DFT results

When ordered Sn₀.₅Ge₀.₅O₂ (Pmn2₁, orthorhombic) ((010) in-plane biaxial strain of -1%) is calculated with rigid-ion Morse (force field), the volume per atom is 10.5 Å^3/atom.

We ran DFT-PBEsol on CSi₂O₆ (C2, monoclinic) and found that its hole conductivity effective mass (directional harmonic mean) is 2.722 m_0, its G_Hill is 63.36 GPa and its Hill-averaged Young's modulus is 151.1 GPa.

We ran SevenNet-l3i5 (machine-learned potential) on ordered In₀.₅Al₁.₅O₃ (Cm, monoclinic) (remark: without LO-TO splitting) and found that its highest optical phonon frequency at Γ is 816 1/cm.

We ran PET-OMat-S (machine-learned potential) on RuCuAl6 (P-6m2) and found that its G_Hill is 27.06 GPa, its Hill-averaged Young's modulus is 75.14 GPa, its C11 is 158.2 GPa, its C12 is 136.3 GPa, its C13 is 52.47 GPa and its C33 is 214.8 GPa.

When CdIn₂Se₄ (cadmium indium selenide) (Ama2, orthorhombic) is calculated with MACE-MPA-0 (machine-learned potential), the volume per atom is 30.6 Å^3/atom.

We ran DFT-PBE on CsAu₃O₂ (cesium gold oxide) (P3̄m1, trigonal) ((101̄0) plane strained biaxially by -2.25%, remaining dimensions unchanged) and found that its hole conductivity effective mass (directional harmonic mean) is 0.572 m_0, its energy relative to the unstrained structure is 2.598 meV atom⁻¹ and its ⟨σ∥⟩ (tension positive) is -0.501 GPa.

When Hf2SnSe6 (P-3m1) is calculated with PBE+D3(BJ), the B0 is 35 GPa.

We ran HSE06@PBE on HfGeO₄ (hafnium germanate) (I4̄m2, tetragonal) and found that its calculated smallest direct gap is 4.651 eV.

We ran PET-OMat-S (machine-learned potential) on WVN₂ (tungsten vanadium nitride) (P6₃/mmc, hexagonal) and found that its min. optical phonon freq. at Γ (imag. as negative) is 90.60 1/cm.

When intermetallic Fe₂Co₃Cu₃ (P4mm, tetragonal) is calculated with SevenNet-0 (machine-learned potential), the volume per atom is 11.4 Å^3/atom.

When ordered Ni₃Ga₀.₅Al₀.₅ (P4/mmm, tetragonal) ((001) in-plane biaxial strain of -1%) is calculated with DFT-PBEsol, the average DOS within approximately ±0.2 eV of the Fermi level is 0.915 states/eV per atom, the spin polarization around the Fermi energy is -39.52 %, the largest local spin magnetic moment μ_spin is 0.246 μB, the energy relative to the unstrained structure is 1.727 meV atom⁻¹ and the ⟨σ∥⟩ (tension positive) is -2.313 GPa.

We ran SevenNet-0 (machine-learned potential) on SrCa6Ge (P4/mmm) and found that its B0 is 18 GPa.

We ran GW (G0W0 from PBE) on B1 zinc oxide and found that its calculated bandgap is 1.87 eV. When ZnO (wurtzite, P63mc) is measured, the band gap is 3.37 eV.

When intermetallic Mg₃PdNi₈ (P4̄m2, tetragonal) is calculated with SevenNet-l3i5 (machine-learned potential), the C44 is 68.39 GPa.

We ran MACE-MPA-0+D3(BJ) (machine-learned potential) on AgNO₃ (silver nitrate) (R3c, rhombohedral) (remark: doubtful: it relaxed to a cell whose proportions differ from the given one's by over 8%) and found that its volume per atom is 13.0 Å^3/atom. Measurements on AgNO3 (Pbca) find a volume of 12.97 Å³/atom (diffraction).

When PbSnSTe (R3m, rhombohedral) (under 2 GPa pressure) is calculated with DFT (LDA), the calculated bandgap is 0.25 eV.